r2SCAN+D3(BJ) predicts that WReS3Te in P3m1 has a lowest Γ-point phonon frequency excluding acoustic modes (imaginary reported as negative) of 21.52 1/cm.
PBEsol predicts that Al4Ir5Ge in P4/mmm, tetragonal (+2% uniaxial strain along [110], other dimensions held) has a lowest Γ-point phonon frequency excluding acoustic modes (imaginary reported as negative) of 24.51 1/cm.
HSE06 predicts that TiRh3 in Pm-3m (-3% uniaxial strain along [111]) has a lowest Γ-point phonon frequency excluding acoustic modes (imaginary reported as negative) of 162.0 1/cm.
PBEsol gives NbRu2Al in Fm-3m a lowest Γ-point phonon frequency excluding acoustic modes (imaginary reported as negative) of 202.0 1/cm.
r2SCAN predicts that OsSc2Zn3 in P4/mmm, tetragonal has a lowest Γ-point phonon frequency excluding acoustic modes (imaginary reported as negative) of 79.23 1/cm.
MACE-MPA-0 (machine-learned potential) predicts that AlWS4 in Cmmm, orthorhombic (+1.8% shear strain between [100] and [001]) has a lowest Γ-point phonon frequency excluding acoustic modes (imaginary reported as negative) of -106.9 1/cm.
SevenNet-0 (machine-learned potential) predicts that ZnInAsO in R-3m, rhombohedral has a lowest Γ-point phonon frequency excluding acoustic modes (imaginary reported as negative) of 31.42 1/cm.
Experimentally, BiCuS2 (Pnma) has a thermal conductivity of 0.5 W/(m K) (300 K). r2SCAN gives BiCuS2 in Pnma, orthorhombic a lowest Γ-point phonon frequency excluding acoustic modes (imaginary reported as negative) of 26.55 1/cm, an average κL at 300 K of 2.750 W/mK and a lattice thermal conductivity (κxx + κyy + κzz)/3 at 300 K with one isotope per element of 2.753 W/mK.
vdW-DF-cx predicts that SnCa2SrO in P4/mmm, tetragonal has a lowest Γ-point phonon frequency excluding acoustic modes (imaginary reported as negative) of 93.79 1/cm.
r2SCAN predicts that TlRbO in R3m, rhombohedral has a lowest Γ-point phonon frequency excluding acoustic modes (imaginary reported as negative) of 61.59 1/cm, a relative permittivity εr (electronic contribution, averaged over directions) of 5.073 and a polarization-averaged long-wavelength refractive index of 2.252.
r2SCAN predicts that Mg4S2SeTe in I-42m, tetragonal has a lowest Γ-point phonon frequency excluding acoustic modes (imaginary reported as negative) of 93.44 1/cm.
PET-MAD-S 1.6 (machine-learned potential) gives Al4NPAs2 in P-42m, tetragonal (+1% biaxial strain in the (001) plane) a lowest Γ-point phonon frequency excluding acoustic modes (imaginary reported as negative) of 123.1 1/cm.
MACE-MPA-0 (machine-learned potential) predicts that NiPd4 in I4/mmm, tetragonal (-1% uniaxial strain along [110]) has a lowest Γ-point phonon frequency excluding acoustic modes (imaginary reported as negative) of 84.26 1/cm.
MACE-MPA-0 (machine-learned potential) predicts that SrBaAsI in R3m, rhombohedral has a lowest Γ-point phonon frequency excluding acoustic modes (imaginary reported as negative) of 51.31 1/cm.
PET-OMat-S (machine-learned potential) gives Al2B2N2SbAs in Cm, monoclinic (on the lattice of Ga2B2N2SbAs) a lowest Γ-point phonon frequency excluding acoustic modes (imaginary reported as negative) of 108.1 1/cm.
rVV10 gives TiSn2Se6 in P-31m a lowest Γ-point phonon frequency excluding acoustic modes (imaginary reported as negative) of -33.13 1/cm.